First-principles data

* wurtzite AlN with Li on 2.08% of the cation sites and Ti on 4.17% of the cation sites, stress-free, one quasi-random Al45Ti2LiN48 cell: DFT-LDA (remark: not checked against measurements) lattice constant a 3.102 Å, c lattice parameter 4.937 Å
* rhombohedral NiTe [R-3m, No. 166]: DFT (r2SCAN) (remark: without dispersion, so weakly bound layers or chains may lie too far apart) a_hex 3.849 Å, lattice parameter c (hexagonal setting) 20.293 Å
* planar-constrained hexagonal h-Al0.83Sc0.17N with 4.17% of the cations replaced by Gd, stress-free, Al38Sc8Gd2N48 SQS supercell, one configuration: r²SCAN+rVV10 (remark: not checked against measurements) lattice constant a 3.388 Å, c lattice parameter 4.289 Å
* Hf0.5Zr0.5O2 (polar orthorhombic Pca2₁) doped with B on 6.25% of the cation sublattice and charge-balanced by vacancies on 1.56% of O sites, stress-free, Hf15Zr15B2O63 SQS supercell, one configuration: DFT (PBEsol) (remark: not checked against measurements) lattice constant a 5.233 Å, unit-cell dimension along the b axis 5.053 Å, c lattice parameter 5.049 Å
* ZrO2 (polar orthorhombic Pca2₁) doped with Ba on 3.12% of the cation sublattice and charge-balanced by vacancies on 1.56% of O sites, (111) film, ε_xx = ε_yy = -3%, single SQS cell (Zr31BaO63): DFT (PBEsol) (remark: not checked against measurements) lattice constant a 5.208 Å, unit-cell dimension along the b axis 5.002 Å, c lattice parameter 5.044 Å
* polar orthorhombic ZrO2 (space group 29) with a cation-site Ce fraction of 12.5%, stress-free, Zr28Ce4O64 SQS supercell, one configuration: DFT (PBEsol) lattice constant a 5.290 Å, unit-cell dimension along the b axis 5.102 Å, c lattice parameter 5.129 Å
* rock salt Al0.67Sc0.33N with Y on 16.7% of the cation sites, stress-free, one quasi-random Al24Sc16Y8N48 cell: DFT (PBEsol) (remark: not checked against measurements) lattice constant a 4.372 Å
* CaAg [Cmcm]: DFT (r2SCAN) a 4.091 Å, length of lattice vector b 11.3064 Å, unit-cell parameter c 4.6327 Å [experiment: a = 4.058, b = 11.457, c = 4.654 Å (diffraction, on the paper's own axes)]
* Al4Ca [I4/mmm]: RPBE a 4.3897 Å, unit-cell parameter c 11.3197 Å [experiment: a = 4.36 Å (BaAl4 type)]
* w-Zn0.833Mg0.167O with a 180° domain wall on (10-10), inversion domain boundary of zigzag IDB* type, one randomly generated alloy arrangement with 216 sites: r²SCAN+rVV10 a-axis length of the single-domain crystal 3.232 Å, monodomain lattice parameter c 5.178 Å
* LaNiSb [P63/mmc]: DFT (r2SCAN) a 4.396 Å, unit-cell parameter c 8.543 Å [experiment: a = 4.406, c = 8.396 Å (X-ray powder diffraction)]
* NaCl-type AlN with 16.7% Be and 16.7% Hf substitution on the cation sublattice, stress-free, Al32Be8Hf8N48 SQS supercell, one configuration: r²SCAN+rVV10 (remark: not checked against measurements) lattice constant a 4.147 Å
* trigonal BaGa2H2 [P-3m1, No. 164]: DFT (r2SCAN) a 4.516 Å, unit-cell parameter c 4.959 Å [experiment: a = 4.529, c = 4.899 Å]
* Gd-substituted wurtzite Al0.75Sc0.25N (16.7% cation-site substitution), stress-free, Al28Sc12Gd8N48 SQS supercell, one configuration: hybrid DFT (HSE06) (remark: not checked against measurements) lattice constant a 3.356 Å, c lattice parameter 5.103 Å
* TiO2 in the rutile structure with Sr on 1 of the Ti sites and H on 2 of the interstitial sites in 8 formula units, space group Cm, lowest-energy configuration sampled, fully relaxed at zero pressure, a ≤ b in the parent rutile frame: r²SCAN+rVV10 (remark: not checked against measurements; the rutile cell is partly reconstructed) a 4.806 Å, length of lattice vector b 5.030 Å, unit cell parameter c 3.007 Å, unit-cell volume per formula unit (V/Z) 35.93 Å3, maximum lattice angle deviation from 90° 8.7 deg
* wurtzite AlN co-doped with Mg (8.33% of cation sites) and Zr (8.33% of cation sites), stress-free, Al40Mg4Zr4N48 SQS supercell, one configuration: r²SCAN+rVV10 (remark: not checked against measurements) lattice constant a 3.174 Å, c lattice parameter 5.004 Å
* Ba-site-substituted BaTiO3 in the perovskite structure (7 Ca per 8 f.u.), 1 SQS cell, unstressed, sp. gr. Pm, a_pc ≤ b_pc ≤ c_pc: DFT-LDA (remark: not checked against measurements) a 3.786 Å, length of lattice vector b 3.806 Å, unit cell parameter c 3.829 Å, unit-cell volume per formula unit (V/Z) 55.19 Å3, mean interoctahedral B–X–B bond angle 156.2 deg, maximum lattice angle deviation from 90° 0.1 deg
* trigonal Pt2In3 [P-3m1, No. 164]: DFT (r2SCAN) a 4.569 Å, unit-cell parameter c 5.566 Å [experiment: a = 4.53, c = 5.51 Å (D5_13)]
* polar orthorhombic (Pca21) ZrO2 with Zn on 3.12% of the cation sites and compensating vacancies on 1.56% of the O sites, (111) film at 0% biaxial strain, one quasi-random Zr31ZnO63 cell: r²SCAN+rVV10 (remark: not checked against measurements) lattice constant a 5.270 Å, unit-cell dimension along the b axis 5.062 Å, c lattice parameter 5.092 Å
* Hf0.5Zr0.5O2 (polar orthorhombic Pca2₁) doped with Gd on 6.25% of the cation sublattice and charge-balanced by vacancies on 1.56% of O sites, (001) film, ε_xx = ε_yy = 0%, single SQS cell (Hf15Zr15Gd2O63): DFT-LDA (remark: not checked against measurements) lattice constant a 5.213 Å, unit-cell dimension along the b axis 5.015 Å, c lattice parameter 5.045 Å
* ZrGeSb [P4/nmm]: DFT (r2SCAN) a 3.823 Å, unit-cell parameter c 8.701 Å
* Hf0.5Zr0.5O2 in space group Pca2₁ (No. 29), (111) film, ε_xx = ε_yy = -3%, single SQS cell (Hf16Zr16O64): DFT (PBEsol) (remark: not checked against measurements) lattice constant a 5.171 Å, unit-cell dimension along the b axis 4.985 Å, c lattice parameter 5.011 Å
* the 180° domain wall on (11-20) in wurtzite Al0.792B0.208N, the armchair inversion boundary, one random arrangement of 240 sites: r²SCAN+rVV10 a-axis length of the single-domain crystal 2.999 Å, monodomain lattice parameter c 4.812 Å
* Pca2₁ HfO2 with Y on 6.25% and Ta on 6.25% of the cation sites, (001) film, ε_xx = ε_yy = +2%, single SQS cell (Hf28Y2Ta2O64): DFT-LDA (remark: not checked against measurements) lattice constant a 5.292 Å, unit-cell dimension along the b axis 5.089 Å, c lattice parameter 4.944 Å